Calculated properties

ZrMoN2 (space group R-3), Hf substituting for Zr (site 2 of 2), 1 in 12 / DFT (r2SCAN) (remark: doubtful) / ΔE_sub: -0.1 eV
Ag2Ba2Se3 (space group P-1, #2), Cd_{Ag} defect (site 2 of 2), 1 in every 8 substituted / r2SCAN+rVV10 (remark: doubtful: it includes the strain energy of another functional's geometry) / ΔE_sub: 0.6 eV
MoCr5ZrP4 (space group Amm2, #38) / DFT (r2SCAN) (remark: doubtful: it relaxed to a cell whose proportions differ from the given one's by over 8%) / D(E) averaged from about 0.4 eV below to about 0.4 eV above EF: 0.594 states/eV per atom / spin polarization P close to the Fermi level: -2.41 % / largest local spin magnetic moment μ_spin: 2.392 μ_B / mixing energy relative to ZrCr6P4 and ZrMo6P4 in the P-6m2 structure: -102.8 meV atom⁻¹
ZrScCo4Al2 (space group P4/mmm) / DFT (PBEsol) / mixing energy relative to ZrCo2Al and ScCo2Al in the Pm-3m structure: 3.103 meV atom⁻¹ / Poisson's ratio (Hill): 0.317 / aggregate compressional wave velocity VP: 6.037 km s⁻¹ / polycrystalline transverse sound velocity: 3.125 km s⁻¹ / elastic Debye temperature θD: 440.7 K
AgZr4 (space group I4/m, #87) / DFT (PBEsol) / mean atomic volume: 21 A^3/atom
Ru4AlGe5 (space group Amm2) / DFT (LDA) (remark: doubtful: it includes the strain energy of another functional's geometry) / formation energy: -0.2 eV atom⁻¹
Ta3N5 (space group Cmcm, #63) / MACE-MPA-0 (machine-learned potential) / mean atomic volume: 13 A^3/atom; vs experiment: volume 12.73 Å³/atom (diffraction)
InYSe3(010) (space group P2_1/m, #11), film thickness 8.3 Å / hybrid DFT (HSE06) / electron affinity (EA): 3.9 eV
Ga2CuPd3(010) (space group Ibam, #72), film thickness 13.1 Å / DFT (r2SCAN) / work function: 4.7 eV
BiY4Mg3(11-20) (space group R-3m, #166), film thickness 13.3 Å / hybrid DFT (HSE06) / work function: 3.6 eV
Mn6BGe2 (space group P-62m, #189) / r2SCAN+rVV10 / D(E) averaged from about 0.4 eV below to about 0.4 eV above EF: 0.481 states/eV per atom / spin polarization P close to the Fermi level: -35.80 % / largest local spin magnetic moment μ_spin: 3.374 μ_B
BaSbSe2F (space group P2_1/c, #14), sheet, 1L / HSE06+D3 / calculated direct gap Eg,dir: 2.211 eV